{"formula": "cubic Cr3Ge (chromium germanide)", "sg": "Pm-3m", "xc": "DFT (r2SCAN)", "remark": "doubtful", "lowest optical phonon at the zone centre (negative if imaginary) [cm⁻¹]": 57.80}
{"formula": "MgRhZn", "sg": "Amm2", "case": "+2% biaxial strain in the (100) plane", "xc": "DFT-PBEsol", "density of states within about 0.2 eV of the Fermi level [states/eV per atom]": 0.257, "energy relative to the unstrained cell [meV/atom]": 8.130, "mean in-plane stress, positive in tension [GPa]": 4.305}
{"formula": "tetragonal LaCuN (lanthanum copper nitride)", "sg": "P4_2/mmc", "xc": "hybrid DFT (HSE06)", "density of states within about 0.2 eV of the Fermi level [states/eV per atom]": 0.489}
{"formula": "orthorhombic W-Mo-Ru-Ag compound WMoRu5Ag", "sg": "Amm2", "xc": "HISS+SOC", "calculated band gap [eV]": 0.00}
{"formula": "rhombohedral TlGaF6 (thallium gallium fluoride)", "sg": "R-3", "xc": "WC", "volume [Å³/atom]": 13.1}
{"formula": "KNa7Se4", "sg": "P-43m", "xc": "PET-OMAD-S (machine-learned potential)", "volume [Å³/atom]": 27.4}
{"formula": "tetragonal ZrVCu2Ge4 (zirconium vanadium copper germanide)", "sg": "P4mm", "xc": "PET-OMAD-S (machine-learned potential)", "elastic constant C44 [GPa]": 85.56, "Poisson's ratio (Hill average)": 0.269, "longitudinal speed of sound in a polycrystal [km/s]": 5.321, "transverse speed of sound in a polycrystal [km/s]": 2.989, "elastic Debye temperature [K]": 402.5}
{"formula": "tetragonal Pd-Ni-Ga compound PdNi2Ga", "sg": "P4/mmm", "xc": "hybrid DFT (HSE06)", "remark": "doubtful: it relaxed to a cell whose proportions differ from the given one's by over 8%", "formation energy [eV/atom]": -0.46}
{"formula": "cubic Ni3PdSi8 (nickel palladium silicide)", "sg": "Pm-3m", "xc": "DFT (r2SCAN)", "formation energy [eV/atom]": -0.28}
{"formula": "cubic NaAg3TiS4 (sodium silver titanium sulfide)", "sg": "P-43m", "xc": "DFT-PBEsol", "volume [Å³/atom]": 23.2}
{"formula": "MgPd5", "sg": "Cmmm", "case": "at 1.5 GPa", "xc": "EAM (force field)", "lowest optical phonon at the zone centre (negative if imaginary) [cm⁻¹]": 108.4}
{"formula": "K2Mg2SbP", "sg": "P21/m", "case": "2 + 2 superlattice", "xc": "DFT-PBEsol", "remark": "doubtful", "static dielectric constant": 12.3}
{"formula": "monoclinic As2SbSc6Se3", "sg": "C2/m", "xc": "DFT-PBEsol", "remark": "without LO-TO splitting", "highest zone-center phonon frequency [cm-1]": 303}
{"formula": "tetragonal As5Ga6P", "sg": "P-4m2", "xc": "DFT (r2SCAN)", "lowest optical phonon at the zone centre (negative if imaginary) [cm⁻¹]": 57.56, "mean lattice thermal conductivity at 300 K [W/(m K)]": 32.77, "lattice thermal conductivity across the c axis at 300 K [W/(m K)]": 36.68, "mean lattice thermal conductivity at 300 K with a single isotope of each element [W/(m K)]": 33.45}
{"formula": "tetragonal Pd-Cu-In compound Pd3CuIn2", "sg": "P4/mmm", "xc": "LAK", "density of states within about 0.2 eV of the Fermi level [states/eV per atom]": 0.368}
{"formula": "orthorhombic HgPb2SeTe2", "sg": "Imm2", "xc": "optB88-vdW", "density of states within about 0.2 eV of the Fermi level [states/eV per atom]": 0.355}
{"formula": "rhombohedral Mg3HgSe4 (magnesium mercury selenide)", "sg": "R-3m", "xc": "PBEsol+D3(BJ)", "remark": "doubtful: it includes the strain energy of another functional's geometry", "formation energy [eV/atom]": -1.03}
{"formula": "cubic CaH2 (calcium hydride)", "sg": "Fm-3m", "xc": "RPA@r2SCAN", "energy relative to the Pnma structure [meV/atom]": 14.99}
{"formula": "orthorhombic O4PTa", "sg": "Amm2", "xc": "DFT-PBEsol", "formation energy [eV/atom]": -2.24}
{"formula": "beta-HgS", "sg": "F-43m", "case": "+3% biaxial strain in the (001) plane, other dimensions held", "xc": "DFT-PBEsol", "energy relative to the unstrained cell [meV/atom]": 16.37, "mean in-plane stress, positive in tension [GPa]": 3.270}
{"formula": "BaAg2S2", "sg": "I41/amd", "xc": "hybrid DFT (HSE06)", "calculated smallest direct gap [eV]": 3.248}
{"formula": "bct Si", "sg": "I4/mmm", "case": "uniaxially strained by +1.5% along [001]", "xc": "CHGNet 0.3.0 (machine-learned potential)", "volume [Å³/atom]": 21.6, "expt.": "unstrained Si (Fd-3m): volume 20.02 Å³/atom (300 K, diffraction)"}
{"formula": "cubic Sr-Pt-In compound SrPt4In", "sg": "F-43m", "xc": "hybrid DFT (HSE06)", "density of states within about 0.2 eV of the Fermi level [states/eV per atom]": 0.287}
{"formula": "BaSrZn", "sg": "F-43m", "xc": "DFT (r2SCAN)", "volume [Å³/atom]": 42.6}
{"formula": "SrMgCo2Si2", "sg": "P-3m1", "xc": "DFT-PBEsol", "lowest optical phonon at the zone centre (negative if imaginary) [cm⁻¹]": 110.8}
{"formula": "CdSn2As2", "sg": "R-3m", "xc": "optB86b-vdW", "volume [Å³/atom]": 24.8}
{"formula": "monoclinic CNTa4", "sg": "C2/m", "xc": "DFT (r2SCAN)", "density of states within about 0.2 eV of the Fermi level [states/eV per atom]": 0.381}
{"formula": "tetragonal MoFe3Si2 (molybdenum iron silicide)", "sg": "P4/mmm", "case": "uniaxially strained by +1.6% along [001]", "xc": "hybrid DFT (HSE06)", "remark": "without LO-TO splitting", "highest zone-center phonon frequency [cm-1]": 465}
{"formula": "tetragonal Fe2La2O3S2", "sg": "I4/mmm", "xc": "hybrid DFT (HSE06)", "largest spin moment on one atom [μB]": 3.498, "expt.": "ordered moment 3.3 μB (anti-Sr2MnO2Mn2Sb2 type, tetragonal, for Fe, 1.8 K, neutron powder diffraction)"}
{"formula": "LaZnGa", "sg": "P63/mmc", "xc": "hybrid DFT (HSE06)", "volume [Å³/atom]": 23.7}
{"formula": "V4NiPd", "sg": "Cmmm", "case": "+1.5% biaxial strain in the (001) plane", "xc": "hybrid DFT (HSE06)", "remark": "without LO-TO splitting", "highest zone-center phonon frequency [cm-1]": 314}
{"formula": "chalcopyrite P2SiZn", "xc": "TASK", "calculated band gap [eV]": 2.01, "expt.": "band gap 2.14 eV (124 K, pseudodirect or indirect, weak, E perpendicular to c, possibly defect-related, absorption)"}